{"compound": "CaZn2Sb2", "space_group": "No. 164", "system": "pressure: 1 GPa", "method": "PET-OMAD-S (machine-learned potential)", "mean atomic volume [Å^3/atom]": 24.2, "experimental value": "CaZn2Sb2 (P-3m1) at ambient pressure: volume = 25.50 Å³/atom (diffraction)"}